{"compound": "Cu3Si", "space_group": "Pmmn", "system": "Ag replacing Cu (AgCu) (site 1 of 2), 1 in 24", "method": "optB86b-vdW", "electronic DOS in a window of about ±0.4 eV centered on the Fermi energy [states/eV per atom]": 0.261}
{"compound": "Ca5InSi2", "space_group": "Fmmm", "system": "neutral Ca-on-In antisite (CaIn), 32-atom cell", "method": "WC", "electronic DOS in a window of about ±0.4 eV centered on the Fermi energy [states/eV per atom]": 0.547}
{"compound": "MnP-type NiSi", "space_group": "Pnma", "experimental value": "bulk modulus = 165 GPa (powder, 300 K, synchrotron X-ray diffraction in a diamond anvil cell)", "method": "PET-OMat-S (machine-learned potential)", "bulk modulus [GPa]": 164}
{"compound": "Co2NiCu", "space_group": "R3m", "method": "SevenNet-0 (machine-learned potential)", "G_H [GPa]": 54.74, "Young's modulus (Voigt–Reuss–Hill average) [GPa]": 147.5, "elastic constant C11 [GPa]": 304.9, "elastic constant C12 [GPa]": 142.9, "elastic constant C13 [GPa]": 91.19, "elastic constant C33 [GPa]": 224.5}
{"compound": "chalcopyrite ZnGeAs2", "system": "Ta replacing Ge (TaGe), 1 in 8", "method": "r2SCAN+rVV10", "total magnetization of the cell [Bohr magnetons]": 1, "largest local magnetic moment (spin contribution) [Bohr magnetons]": 0.513}
{"compound": "ZnCdS2", "space_group": "Pm", "method": "r2SCAN", "directional harmonic mean hole mass ⟨1/m_h*⟩⁻¹ [m₀]": 0.444, "mixing energy relative to CdS and ZnS in the R3m structure [meV atom⁻¹]": 14.44}
{"compound": "AlIn2GaSe2S2", "space_group": "Cm", "method": "rev-vdW-DF2", "directional harmonic mean hole mass ⟨1/m_h*⟩⁻¹ [m₀]": 0.406}
{"compound": "BaMgAu2Al2", "space_group": "P-3m1", "system": "La replacing Ba (LaBa), 1 in 9", "method": "MS-B86bl", "remark": "doubtful: it includes the strain energy of another functional's geometry", "ΔE_sub [eV]": -0.16}